Simulation summary

Crystal, Symmetry, Case, measured, Theory, Remark, Result
tetragonal scheelite bismuth orthovanadate, "I41/a, no. 88", "Cd-on-vanadium substitution (Cd_V), substitution level 1/4", -, TASK, -, theoretical widest gap near the Fermi level 0.817 eV; theoretical gap between filled and empty levels 0.357 eV
monoclinic Sn5PbSe6, "C2/m, no. 12", "neutral Ar at an interstitial site (Ar_i), 36-atom simulation cell", -, PBE0+SOC, -, theoretical widest gap near the Fermi level 0.867 eV; theoretical gap between filled and empty levels 0.867 eV
orthorhombic ZnBe3S2Se2, "Cmm2, no. 35", "neutral antisite Se on the Be sublattice (Se_Be) (site 2 of 2), 32-atom simulation cell", -, GW (G0W0 from HSE06), -, theoretical widest gap near the Fermi level 2.584 eV; theoretical gap between filled and empty levels 2.584 eV
layered perovskite Ta2SrK2O7, -, -, "band gap = 3.8 eV (powder, diffuse reflectance)", DD-RSH-CAM, -, theoretical widest gap near the Fermi level 4.835 eV; theoretical gap between filled and empty levels 4.835 eV
monoclinic Ag2Te3Mo3O16, "C2, no. 5", "neutral interstitial Te (Te_i), 24-atom simulation cell", undoped Ag2Te3Mo3O16 (C2): band gap = 2.85 eV, HSE06, doubtful, theoretical widest gap near the Fermi level 1.036 eV
monoclinic K4HClBr2, "P2/m, no. 10", "neutral Cu at an interstitial site (Cu_i), 32-atom simulation cell", -, HSE06, -, theoretical widest gap near the Fermi level 1.870 eV; theoretical gap between filled and empty levels 1.870 eV; net spin moment of the cell 1 μB; largest spin moment on one atom 0.091 μB
Sr3ScRhO6, R-3c, -, -, evGW0@r²SCAN, -, theoretical widest gap near the Fermi level 4.469 eV; theoretical gap between filled and empty levels 4.469 eV
triclinic GaCuCl2I2, "P1, no. 1", -, -, HSE06, -, theoretical widest gap near the Fermi level 3.570 eV; theoretical gap between filled and empty levels 3.570 eV
tetragonal ZnCd6MgSe8, "P-42m, no. 111", "Sb-on-Se substitution (Sb_Se) (next to 3 Cd and 1 Mg), substitution level 1/16", -, r²SCAN+D4, doubtful, theoretical widest gap near the Fermi level 0.784 eV
HgZn3STe3, P3m1, -, -, PBE0, -, theoretical widest gap near the Fermi level 1.136 eV; theoretical gap between filled and empty levels 1.136 eV
tetragonal Al2TeSe4, "I4/m, no. 87", "neutral antisite Te on the Se sublattice (Te_Se), 28-atom simulation cell", -, GW (G0W0 from r²SCAN), -, theoretical widest gap near the Fermi level 2.388 eV; theoretical gap between filled and empty levels 2.388 eV
orthorhombic germanium(IV) sulfide (GeS2), "Fdd2, no. 43", -, GeS2 (amorphous): optical gap = 3.15 eV, r2SCAN, -, theoretical widest gap near the Fermi level 2.821 eV; theoretical gap between filled and empty levels 2.821 eV